Computed values

antifluorite Na2Se by r2SCAN → calculated smallest direct gap 2.661 eV
LaZn [Pm-3m] by PBEsol → density 6.758 g/cm³, mean distance to the nearest neighbour 3.195 Å, lattice constant a 3.689 Å, mean distance from the La site to its 8 nearest neighbours 3.195 Å; vs measured: a = 3.75 Å (B2 (CsCl type))
rhombohedral Sb [R-3m], +2% biaxial strain parallel to (0001) by SevenNet-0 (machine-learned potential) → volume 32.7 Å³/atom; vs measured: unstrained Sb (R-3m): volume 30.14 Å³/atom (diffraction)
wurtzite ZnTe [P6_3mc], -2.4% biaxial strain parallel to (0001) by PET-MAD-S 1.6 (machine-learned potential) → energy relative to the unstrained cell 10.97 meV/atom, mean in-plane stress, positive in tension -2.663 GPa